First-principles data

[BLYP] Ca2Pt2Al (Immm), -0.75% uniaxial strain along [001]: volume = 22 Å³ per atom
[rSCAN] Pb2NbTaO6 (P4/mmm), at 4 GPa: density of states within about 0.2 eV of the Fermi level = 0.408 states/eV per atom
[PBEsol+DMFT] NiVO4 (P2/c), -0.75% uniaxial deformation along [010]: largest lasting moment of a d shell in the paramagnet = 0.830 μB, largest instantaneous moment of a d shell = 1.398 μB, mass enhancement of the quasiparticles = 2.890
[r²SCAN] MoNiAg2Al6 (Amm2), P = 9 GPa: density of states within about 0.2 eV of the Fermi level = 0.275 states/eV per atom
[PBEsol] SrCd2Hg6 (Immm): density = 11.34 g/cm³, mean distance to the nearest neighbour = 2.917 Å, mean distance from the Cd site to its 10 nearest neighbours = 3.156 Å
[PET-OMat-S (machine-learned potential)] Ni3AuIn2 (P6/mmm), (0001)-plane biaxial strain: -0.8%: energy relative to the unstrained cell = 1.507 meV/atom, mean in-plane stress, positive in tension = -1.801 GPa
[GW (G0W0@r2SCAN)] GaSbO4 (C2/m): calculated smallest direct gap = 3.929 eV
[r²SCAN] TaCu5 (P-62m), +2% uniaxial deformation along [0001]: volume = 13 Å³ per atom
[r²SCAN] Rh3Pt4 (Immm), +1.2% uniaxial deformation along [001]: calculated band gap = 0.0 eV
[LDA] MgAgZn2Se4 (C2) (remark: doubtful: it includes the strain energy of another functional's geometry): energy relative to the I-42m order = -1.738 meV/atom
[HSE06] W5Si3 (I4/mcm), +1.6% biaxial strain in the (110) plane, other dimensions held: density of states within about 0.4 eV of the Fermi level = 0.465 states/eV per atom, energy relative to the unstrained cell = 14.87 meV/atom, mean in-plane stress, positive in tension = 9.991 GPa
[LDA] C8H7BrO2 (P-1), P = 6 GPa: mean electron effective mass = 3.72 electron masses
[HSE06+D3] C3ClN (P21/m), P = 4.5 GPa: longest distance from C to its first shell of neighbours = 1.350 Å, change in volume = -24.77 %
[HSE06] Y2Ag2MgGa2 (P-1), C2/m-type ordering: density of states within about 0.4 eV of the Fermi level = 0.445 states/eV per atom
[r²SCAN] Pb3SSe2 (P-3m1), +1.5% biaxial strain in the (0001) plane (remark: without LO-TO splitting): highest zone-center phonon frequency = 197 cm⁻¹
[LDA] WSnS2Se2 (R3m), P = 3 GPa: density of states within about 0.2 eV of the Fermi level = 0.222 states/eV per atom
[MS-PBEl] PtMn (P4/mmm), +2.25% uniaxial strain along [100]: net magnetic moment = 0.0 μB per atom
[HSEsol] CsCl-type RhAl, (110)-plane biaxial strain: +2%: density of states within about 0.2 eV of the Fermi level = 0.191 states/eV per atom, mean Fermi velocity = 7.600 10⁵ m/s
[MS2] MoNi9Sb2 (P4/mmm): density of states within about 0.4 eV of the Fermi level = 0.956 states/eV per atom
[PBEsol] Sr2CaCl6 (C2/m) (remark: without LO-TO splitting): highest zone-center phonon frequency = 282 cm⁻¹
[r²SCAN] SrB6 (Pm-3m): density = 3.439 g/cm³, mean distance to the nearest neighbour = 1.902 Å, lattice constant a = 4.191 Å, mean distance from the Sr site to its 24 nearest neighbours = 3.084 Å [observed: density 3.39 g/cm³ (288 K), a = 4.2 Å (CaB6 type (D21))]
[HSE12s+SOC] TaV7 (I4/mmm), +1.5% shear strain between [001] and [100]: density of states within about 0.2 eV of the Fermi level = 1.367 states/eV per atom
[MVS] Ti3Ni2Cu (P-3m1): density of states within about 0.2 eV of the Fermi level = 1.254 states/eV per atom
[HSEsol] B6PBi3Sb2 (P3m1): calculated smallest direct gap = 0.466 eV
[MACE-MPA-0 (machine-learned potential)] SnTe2 (P21/c) (remark: doubtful: it includes the strain energy of another functional's geometry): formation energy = -0.1 eV per atom
[r²SCAN] V3Se (I-42m), +4.5% uniaxial deformation along [001]: density of states within about 0.4 eV of the Fermi level = 0.846 states/eV per atom, energy relative to the unstrained cell = 15.60 meV/atom, uniaxial stress, positive in tension = 7.897 GPa
[PBEsol] wurtzite-stannite Cu2ZnGeS4 (Pmn21): volume = 18 Å³ per atom
[optB86b-vdW] TaCu2Al5 (I4/mmm), P = 6 GPa: volume = 14 Å³ per atom
[r²SCAN] CdCr2VO6 (R3), +3% uniaxial strain along [11-20]: lattice constant c = 13.65 Å, density = 5.734 g/cm³, longest distance from O to its first shell of neighbours = 2.161 Å, mean transverse strain = -0.964 %
[PET-OMat-S (machine-learned potential)] Au5Cu4Ge2Sb (P3m1): elastic constant C11 = 71.87 GPa, elastic constant C12 = 150.3 GPa, elastic constant C13 = 84.40 GPa, elastic constant C33 = 92.35 GPa, elastic constant C44 = 1.79 GPa
[HISS] CsCrAs2S7 (C2), on the lattice of CsCrP2S7: calculated band gap = 3.1 eV
[HSE06] M-Nb2O5: volume = 14 Å³ per atom [observed: volume 14.29 Å³/atom (diffraction)]